Simulation summary

Task: estimate the OFR2 result for Ti3NbO8 (#71).
Answer: average DOS within approximately ±0.4 eV of the Fermi level 0.491 states/eV per atom

Q: What does optB88-vdW give for the (110) surface of VRu2Ga (Fm-3m) (6.3 Å film)?
A: The work function φ is 4.89 eV.

Task: estimate the DFT-HSE06 result for ordered K2PtTe0.5Se1.5 (#8).
Answer: excess enthalpy over a mechanical mixture of Immm K2PtTe2 and Immm K2PtSe2 10.93 meV atom⁻¹

Task: estimate the r2SCAN+SOC result for a (010)-oriented surface of PtNbSi (#62) (thickness t = 5.7 Å) (remark: doubtful: it includes the strain energy of another functional's geometry).
Answer: surface formation energy 2.44 J m-2

Task: estimate the DFT (LDA) result for a neutral tantalum monovacancy (next to 6 Mo and 8 Ta) in Mo2Ta3 (#166) (Ta-rich case, periodic cell with 35 atoms) (remark: doubtful: it includes the strain energy of another functional's geometry).
Answer: defect formation enthalpy ΔHf 5.42 eV

Task: estimate the DFT-r2SCAN result for the (110) surface of NbNiCuAl (F-43m) (8.5 Å film).
Answer: average DOS within approximately ±0.2 eV of the Fermi level 0.502 states/eV per atom

Task: estimate the DFT-PBEsol result for Hg3BeS4 (#215).
Answer: me* 0.08 m_e

Q: What does DFT-PBEsol give for a film, in (110) orientation, of AgPd2Sb (around 9 Å in thickness, indices relative to the ordered structure's axes) (remark: doubtful)?
A: The average DOS within approximately ±0.2 eV of the Fermi level is 0.501 states/eV per atom.

Task: estimate the GAM result for CuPtIr4 (#38).
Answer: average DOS within approximately ±0.4 eV of the Fermi level 1.363 states/eV per atom

Q: What does DFT-HSE06 give for a film, in (110) orientation, of Ir8Mg (≈12-Å-thick layer, film plane {100} in the underlying cubic frame, outermost Ir exchanged for Ru)?
A: The theoretical band gap is 0.00 eV.

Task: estimate the DFT-r2SCAN result for silver aluminum telluride (#115).
Answer: V/N 30.7 Å³/atom
Experiment gives AgAlTe2 (I-42d) a volume of 29.31 Å³/atom (diffraction).

Q: What does DFT-PBEsol give for a neutral manganese monovacancy in a sheet of Mn2TiS6 (cell size N_atoms = 27)?
A: The work function φ is 5.67 eV.

Task: estimate the DFT-r2SCAN result for the (010) surface of Y6ZnSe5 (C2/m) (18.2 Å film).
Answer: work function φ 2.64 eV

Q: What does DFT-PBEsol give for MnCrVGe (#216) (remark: doubtful)?
A: The bulk modulus is 222 GPa.

Q: What does DFT-PBEsol give for a (010)-oriented surface of Al5Cu2AgCo2 (#8) (thickness t = 8.0 Å)?
A: The average DOS within approximately ±0.2 eV of the Fermi level is 0.489 states/eV per atom.

Q: What does DFT-HSE06 give for a neutral O vacancy (site 3 of 4) in ZnTiNb2O8 (P2) (24-atom cell)?
A: The theoretical largest Eg near the Fermi energy is 2.640 eV and the theoretical energy separation between the highest filled and lowest empty states is 1.230 eV.